tetragonal LiPt4PBi2 [P4/mmm] by MACE-MPA-0 (machine-learned potential) -> V/N 25 Å³ per atom
rhombohedral Mg4Zn3O7 [R-3m], -1.2% biaxial strain parallel to (0001) by rigid-ion Morse (force field) -> V/N 9 Å³ per atom
orthorhombic YScCo2Ga10 [Pmmm] by PET-OMat-S (machine-learned potential) -> modulus of rigidity (Hill average) 48.14 GPa, aggregate Young's modulus Y (VRH) 121.3 GPa, VRH Poisson's ratio 0.260, longitudinal sound velocity vl (polycrystalline) 4.727 km/s, aggregate shear-wave velocity VS 2.691 km/s, elastic Debye temperature θD 346.8 K
monoclinic IrCoNi2Si4 [Pm] by BLYP -> formation energy -0.4 eV atom⁻¹
HfZrVN3 [P-3m1], P-3m1 order with 0% unlike pairs by PBE -> average DOS within approximately ±0.4 eV of the Fermi level 0.541 states/eV per atom
hexagonal Mg14InSb [P-6m2] by MACE-MPA-0 (machine-learned potential) -> elastic stiffness c44 14.04 GPa, VRH Poisson's ratio 0.328, longitudinal sound velocity vl (polycrystalline) 4.792 km/s, aggregate shear-wave velocity VS 2.426 km/s, elastic Debye temperature θD 285.0 K
α-stannous oxide, -1.6% biaxial strain parallel to (100) by PBE+D3(BJ) -> V/N 17 Å³ per atom [measured: unstrained SnO (P4/nmm): volume = 18.13 Å³/atom (296 K, diffraction)]
Pb3ZrTi2O9 [Pm], +2.25% biaxial strain in the (001) plane by revPBE -> computed band gap 2.1 eV
MgSiN2 [R3m] by PBE+D3(BJ) -> incompressibility 151 GPa [measured: MgSiN2 (Pna21): bulk modulus = 184 GPa (powder)]
rhombohedral Co4SiGe3 [R3] by PBEsol -> modulus of rigidity (Hill average) 95.57 GPa, aggregate Young's modulus Y (VRH) 246.7 GPa, elastic stiffness c11 330.2 GPa, elastic stiffness c12 136.2 GPa, elastic stiffness c13 123.9 GPa, elastic stiffness c33 341.0 GPa
monoclinic TiNbN2 [P2/m] by PET-OMat-S (machine-learned potential) -> V/N 10 Å³ per atom
trigonal Ni2In3 [P-3m1], under 4 GPa by PBEsol -> V/N 17 Å³ per atom [measured: Ni2In3 (P-3m1) at ambient pressure: volume = 17.65 Å³/atom (diffraction)]
1T-titanium diselenide, under 2 GPa by HSEsol -> computed band gap 0.0 eV [measured: TiSe2 (1T, normal state (1x1x1), P-3m1) at ambient pressure: band gap = 0.08 eV (300 K, ARPES)]
tetragonal TaNbO5 [I4mm], under 2 GPa by PBE (remark: doubtful) -> direction-averaged hole mass mh (harmonic mean) 1.492 m_0
CrPSe4, two-dimensional crystal by PBE -> total magnetic moment per atom 0.5 μ_B/atom
KCrP2O7 [C2] by PBE -> formation energy -2.2 eV atom⁻¹
monoclinic W3Ge2Si4 [C2/m], [001]–[010] shear strain: +4.5% by PBEsol -> average DOS within approximately ±0.2 eV of the Fermi level 0.151 states/eV per atom, E(ε) − E(0) 15.84 meV/atom, τ_shear 7.992 GPa
WMoS2Te2, two-dimensional crystal by PBE (remark: doubtful) -> electron affinity 4.9 eV
monoclinic SiGe5N8 [Pm], +0.8% biaxial strain parallel to (001) by r2SCAN -> unit-cell parameter a 8.033 Å, length of lattice vector b 3.076 Å, lattice constant c 7.958 Å, density 4.920 g/cm^3, ⟨dNN⟩ 1.810 Å, min. Si–1NN distance 1.735 Å
rhombohedral Ti4C3N [R-3m] by SevenNet-l3i5 (machine-learned potential) -> formation energy -1.1 eV atom⁻¹
Ga2AlN3 [P3m1], +1.5% biaxial strain in the (0001) plane by PBEsol -> strain along the (0001) plane normal -0.614 %
hexagonal TaNb5N6 [P-62m], ε_biax = +1.6% in the (0001) plane, all other strains zero by PBEsol -> average DOS within approximately ±0.4 eV of the Fermi level 0.222 states/eV per atom, E(ε) − E(0) 13.05 meV/atom, half-trace of the in-plane stress tensor (compression negative) 12.62 GPa
rhombohedral HfSSe [R3m] by PBE -> V/N 25 Å³ per atom
lonsdaleite silicon by WC -> V/N 20 Å³ per atom [measured: Si (Fd-3m): volume = 20.02 Å³/atom (298 K, diffraction)]
HgIn2As2Br2 [C2], +2.25% shear strain between [001] and [010] by HSE06@PBE -> computed band gap 1.8 eV
C [Fd-3m] by TPSS -> computed minimum direct band gap 5.856 eV [measured: smallest direct gap = 7.3 eV (diamond, Γ25'v to Γ15c)]
tetragonal Cu2TlTe2 [I4/mmm], under 3 GPa by PBE -> average DOS within approximately ±0.2 eV of the Fermi level 0.343 states/eV per atom
tetragonal GdRuNiSi2 [I-4m2] by PBE -> V/N 16 Å³ per atom
rutile magnesium fluoride [P42/mnm], input structure in space group 58, Pnnm by LDA -> static dielectric constant κ 5 [measured: static permittivity = 5 (bulk value)]
tetragonal Ga4AlP5 [I-4] by PET-MAD-S 1.6+D3(BJ) (machine-learned potential) -> min. optical phonon freq. at Γ (imag. as negative) 114.0 cm⁻¹
orthorhombic MnCoPtNi [Pmmm] by PET-OMat-S (machine-learned potential) -> incompressibility 119 GPa
tetragonal La2RuAlO6 [P4/mmm], under 4.5 GPa by PBEsol -> unit-cell parameter a 3.827 Å, lattice constant c 7.639 Å, density 7.448 g/cm^3, ⟨dNN⟩ 2.043 Å, min. Al–1NN distance 1.828 Å, longest Al bond length in the first coordination shell 1.914 Å